DFT results

Task: estimate the DFT-PBEsol result for Fe (iron) (Fm-3m) (under uniaxial strain of +1.5% in the [111] direction, other dimensions fixed) (remark: doubtful).
Answer: largest on-site spin moment 0.449 μB and strain energy 4.094 meV/atom
Experimentally, unstrained Fe (γ, Fm-3m) has an ordered moment of 0.7 μB (for Fe, neutron diffraction).

Q: What does DFT-r2SCAN give for Ir3Co4Rh (P4mm) (P = 3 GPa)?
A: The total magnetic moment per atom is 1.1 μ_B/atom.

Task: estimate the PET-MAD-S 1.6 (machine-learned potential) result for Sn3Mg2SeTe4 (R3m) (remark: without LO-TO splitting).
Answer: maximum zone-center phonon frequency (no LO-TO splitting) 246 cm^-1

Q: What does DFT-HSE06 give for BaSc2Te4O12 (P-1) (-3.6% strain applied along the [100] axis)?
A: The computed band gap E_g is 4.8 eV.

Q: What does DFT (LDA) give for Ge3Sc2Se3Te3 (R3m)?
A: The N(E) within ~0.4 eV of E_F is 0.234 states/eV per atom.

Q: What does DFT-PBEsol give for LuHfN2 (R-3m)?
A: The ΔH_f is -2.0 eV atom⁻¹.

Q: What does DFT-HSE06 give for Ti2GaC (R3m) (-2% uniaxial strain along [1-100])?
A: The N(E) within ~0.2 eV of E_F is 0.222 states/eV per atom, the mean Fermi speed is 6.005 10⁵ m/s, the strain energy is 5.429 meV/atom and the σ_uniaxial (tensile > 0) is -6.545 GPa.

Q: What does DFT-r2SCAN give for Ga5N2P2Sb (I-4m2) (remark: doubtful: a label or description may not fit the structure that was computed)?
A: The average first-shell bond length around the Ga site is 2.189 Å.

Q: What does optB88-vdW give for AlB2-type molybdenum diboride (+3% biaxial strain in (11-20), no Poisson relaxation)?
A: The computed band gap E_g is 0.0 eV.
When unstrained MoB2 (hexagonal, P6/mmm) is measured, the band gap is 0 eV (metallic, no gap).

Q: What does DFT-HSE06 give for V2Rh2GaAl (P-6m2)?
A: The ΔH_f is -0.7 eV atom⁻¹.

Q: What does CHGNet 0.3.0 (machine-learned potential) give for Zr2WTi2C5 (R-3m) (P = 4 GPa)?
A: The volume per atom is 11 Å3/atom.

Q: What does optB88-vdW+SOC give for Heusler Co2MnGa (Fm-3m)?
A: The total magnetic moment per atom is 1.0 μ_B/atom.
Measurements on Co2MnGa (Fm-3m) find a saturation moment per atom of 1.035 μB (5 K, magnetometry).